First-principles data

| crystal | space group | case | functional | remark | result | expt. |
|---|---|---|---|---|---|---|
| V$_{4}$Se$_{4}$BrCl$_{3}$ | Cm | - | r²SCAN+D3(BJ) | doubtful | mean electron effective mass 2.19 m_e | - |
| HfZrMo$_{2}$N$_{4}$ | P2/m | - | rMS-RPBEl | - | computed band gap 0.00 eV | - |
| α-SnS | Pnma | uniaxially strained by +2% along [001], zero transverse strain | r²SCAN | - | computed band gap 1.28 eV | unstrained SnS (Pnma): band gap 1.09 eV (300 K, indirect) |
| HfPt$_{2}$S$_{6}$ | C2/m | - | GGA-PBEsol | doubtful: it includes the strain energy of another functional's geometry | formation energy -0.84 eV/atom | - |
| BaPdTe | I41md | - | HSE | - | computed band gap 1.02 eV | - |
| Mg$_{3}$Be$_{2}$CdTe$_{6}$ | Cm | - | GGA-PBEsol | - | hole mass (harmonic mean over directions) 0.402 m_e; shear modulus (Hill average) 16.76 GPa; Young's modulus (Hill average) 44.46 GPa; highest zone-centre vibration of the computed cell 441.4 cm⁻¹; energy of mixing from Be5CdTe6 and Mg5CdTe6 in the P31m structure 37.54 meV/atom; Poisson's ratio (Hill average) 0.327 | - |
| SrCd$_{2}$As$_{2}$O$_{8}$ | R$\bar{3}$ | - | SevenNet-l3i5 (machine-learned potential) | - | bulk modulus 66 GPa | - |
| ScNb2Si | P4/mmm | on the lattice of ScNb2Al | LDA (VWN) | doubtful | mean Fermi velocity 2.828 10⁵ m/s | - |
| KTaO$_{3}$ | Cmmm | - | BEEF-vdW | - | volume 13.9 Å³/atom | KTaO3 (Pm-3m): volume 12.69 Å³/atom (298 K, diffraction) |
| AgCu$_{5}$ | Cmmm | - | PET-OMat-S (machine-learned potential) | - | shear modulus (Hill average) 39.13 GPa; Young's modulus (Hill average) 106.8 GPa; Poisson's ratio (Hill average) 0.365; longitudinal speed of sound in a polycrystal 4.473 km/s; transverse speed of sound in a polycrystal 2.063 km/s; elastic Debye temperature 295.8 K | - |
| reidite (ZrSiO$_{4}$) | I4$_{1}$/a | pressurized to 10 GPa | r²SCAN | - | change in volume -3.686 % | - |
| Bi$_{2}$O$_{2}$Se | I4/mmm | pressurized to 10 GPa | PBE0 | - | computed smallest direct gap 2.945 eV | - |
| BaScGeF | P4/nmm | (110) plane strained biaxially by +1% | GGA-PBEsol | - | computed band gap 0.55 eV | - |
| PbYAgS$_{2}$Se | Cmcm | at the lattice parameters of BaYAgS$_{2}$Se | CAM-B3LYP | - | computed band gap 4.60 eV | - |
| MgInBr$_{2}$Cl | P4/mmm | uniaxial strain ∥ [110]: +3% | HSE | - | volume 28.6 Å³/atom | - |
| tetragonal TaMoRu4Rh2 | P4/mmm | - | BEEF-vdW | - | formation energy -0.21 eV/atom | - |
| FrAuSe | Cmcm | - | r²SCAN | - | static dielectric constant 7.8 | - |
| AuCuGa2O4 | P-6m2 | at 4 GPa | PET-OMAD-S (machine-learned potential) | - | volume 11.2 Å³/atom | - |
| 211 MAX phase Ta$_{2}$AlC | - | - | BEEF-vdW | - | computed band gap 0.00 eV | band gap 0 eV (211 MAX phase, a metal, no gap) |
| Sn$_{2}$HfGeN$_{4}$ | Cm | - | CAM-B3LYP | - | computed band gap 4.64 eV | - |
| MgCu$_{2}$SiSeTe$_{3}$ | Cm | at the lattice parameters of MgCu$_{2}$SiSTe$_{3}$ | mBEEF | - | computed band gap 1.28 eV | - |
| MgRh2Si | P4/mmm | - | GGA-PBEsol | - | formation energy -0.79 eV/atom | - |
| SrAgLaIn | P4mm | - | SCAN+rVV10 | doubtful | mean Fermi velocity 3.360 10⁵ m/s | - |
| K$_{2}$CaGeO$_{4}$ | I$\bar{4}$ | - | GGA-PBEsol | - | bulk modulus 44 GPa | - |
| Sc$_{4}$Zr$_{2}$In$_{2}$ON | I4/mmm | - | GGA-PBEsol | without LO-TO splitting | highest zone-center phonon frequency 542 cm-1 | - |
| HgIn4Sb4S | R3m | - | r²SCAN | - | volume 33.6 Å³/atom | - |
| Ag$_{2}$CdSiSSe$_{3}$ | Cm | (001) plane strained biaxially by +2% | GGA-PBEsol | - | lowest optical phonon at the zone centre (negative if imaginary) 28.31 cm⁻¹ | - |
| Zr3TaC4 | Cmmm | - | r²SCAN | - | formation energy -1.02 eV/atom | - |
| Zn$_{6}$Se$_{2}$Te$_{3}$S | C2 | - | rev-vdW-DF2 | - | volume 21.8 Å³/atom | - |
| Cu$_{2}$ZnSiS$_{2}$Se$_{2}$ | Fmm2 | - | r²SCAN | - | volume 19.4 Å³/atom | - |
| Pd$_{2}$In$_{3}$ | P$\bar{3}$m1 | uniaxial strain ∥ [11$\bar{2}$0]: -1% | r²SCAN | - | volume 19.9 Å³/atom | - |
| tetragonal MoB | - | strained +0.75% in shear between [110] and [001] | HSE | - | density of states within about 0.2 eV of the Fermi level 0.260 states/eV per atom; energy relative to the unstrained cell 0.427 meV/atom; shear stress 1.810 GPa | - |